Computed values

Within r2SCAN+rVV10, WMoSe2S2 [P-6m2] is found to have a heat of formation of -0.79 eV per atom.
Within r²SCAN, PbSi2O5 [Pnma] is found to have a heat of formation of -2.56 eV per atom.
Within HSE, CuSc4Ta7O24 [P2] is found to have a heat of formation of -3.08 eV per atom.
Within r²SCAN, SrLaAlSiO6 [F-43m] is found to have a heat of formation of -3.36 eV per atom.
Within r2SCAN+rVV10, KBiSe2 [C2/c] is found to have a heat of formation of -0.89 eV per atom.
Y2CuO4 [Cmce] was studied in r2SCAN+U, where its heat of formation equals -3.04 eV per atom.
Within r²SCAN, Ba5In3HfTa3O18 [P2/m] is found to have a heat of formation of -3.00 eV per atom.
SrTa4Ru5 [P4/mmm] was studied in r²SCAN, where its heat of formation equals -0.28 eV per atom.
CuHf3S6 [P31m] was studied in GGA-PBEsol, where its heat of formation equals -1.41 eV per atom.
CuTi27N26 [Fm-3m] (no spin) was studied in r²SCAN, where its heat of formation equals -1.82 eV per atom.
Pd2GaAlOs4As4Te6 [P-1] was studied in r2SCAN+rVV10, where its heat of formation equals -0.32 eV per atom.
Within r²SCAN, Ta2FeAl3 [R-3m] is found to have a heat of formation of -0.37 eV per atom.
Within r²SCAN, V13S24 [R-3] is found to have a heat of formation of -1.07 eV per atom.
Zr2AsO2 [P-3m1] was studied in r²SCAN, where its heat of formation equals -2.56 eV per atom.
Be4TeSe3 [Pmn21] was studied in HSE, where its heat of formation equals -0.80 eV per atom.
Within r2SCAN+rVV10, CuNbMo2Se6 [Pm] is found to have a heat of formation of -0.73 eV per atom.
Zn7Ga2Ge3O16 [P2] was studied in r²SCAN, where its heat of formation equals -1.81 eV per atom.
Measurements on CuTe (Pmmn) find a formation enthalpy of -23.5 kJ/mol, or -0.122 eV per atom (give or take 0.016, at 298 K, from the electromotive force of cells). CuTe (cupric telluride) [P3m1] was studied in r2SCAN+rVV10, where its heat of formation equals -0.02 eV per atom.
Within r²SCAN, MnCu5Sn2 [Amm2] is found to have a heat of formation of 0.02 eV per atom.
LuFeB2 [Pnma] was studied in r²SCAN, where its heat of formation equals -0.50 eV per atom.
Na4GaVN4 [C2] was studied in r²SCAN, where its heat of formation equals -0.54 eV per atom.
Sr7Mg4Cd13As16 [P3m1] was studied in r2SCAN+rVV10, where its heat of formation equals -0.79 eV per atom.
Li7Ag32AuF40 [P4] was studied in r²SCAN, where its heat of formation equals -1.47 eV per atom.
rhombohedral LaCuO3 was studied in r2SCAN+U, where its heat of formation equals -2.27 eV per atom.
In experiments on Ga2S3 (Cc), the formation enthalpy is -122.8 kcal/mol, or -1.065 eV/atom (298 K). Within r2SCAN+rVV10, Ga2S3 [P-3m1] (no spin) is found to have a heat of formation of -0.75 eV per atom.
CaY8Mn7O24 [P-1] was studied in r2SCAN+U, where its heat of formation equals -3.08 eV per atom.
Within HSE, GaVO4 (gallium orthovanadate) [Cmcm] is found to have a heat of formation of -2.20 eV per atom.
EuIn23As8Se23Br [Cm] was studied in r2SCAN+rVV10, where its heat of formation equals -0.62 eV per atom.
KCr4S8 [R-3m] was studied in r²SCAN, where its heat of formation equals -0.94 eV per atom.
Zr4Pt2C3 [P-3m1] was studied in r²SCAN, where its heat of formation equals -0.86 eV per atom.
Ag12Ir11SbS24 [P-3m1] was studied in r2SCANh, where its heat of formation equals -0.41 eV per atom.
CoNi2Pd [P4/mmm] was studied in r²SCAN, where its heat of formation equals 0.05 eV per atom.